cristobalite-type BPO4 (I-4) | r2SCAN+rVV10 | volume 10.3 Å³/atom [expt.: volume 10.38 Å³/atom (diffraction)]
K2ZrP2 (Ibam) | r2SCAN+rVV10 | volume 31.6 Å³/atom
lithium silver phosphide Li2AgP (No. 15) | r2SCAN+rVV10 | volume 17.7 Å³/atom
calcium protactinium platinum phosphide CaPaPt2P2 (No. 164) | DFT-r2SCAN | volume 19.6 Å³/atom
ScMg4 intermetallic (No. 166) | DFT-r2SCAN | volume 22.8 Å³/atom
K3V5O14 (P31m) | DFT-r2SCAN | volume 15.1 Å³/atom [expt.: volume 14.72 Å³/atom (100 K, diffraction)]
TaZrCAs (No. 164) | DFT-r2SCAN | volume 15.2 Å³/atom
yttrium scandium gallium oxide Y3Sc2Ga3O12 (No. 230) | DFT-r2SCAN | volume 12.2 Å³/atom
BaHf(AsO4)2 (C2/m) | DFT-r2SCAN | volume 15.9 Å³/atom
Pb2In2Te3 (R-3m) | r2SCAN+rVV10 | volume 32.9 Å³/atom
HfWSi (Pnma) | DFT-r2SCAN | volume 16.4 Å³/atom
ordered BeTe0.6Se0.4 (No. 119) | r2SCAN+rVV10 | volume 20.2 Å³/atom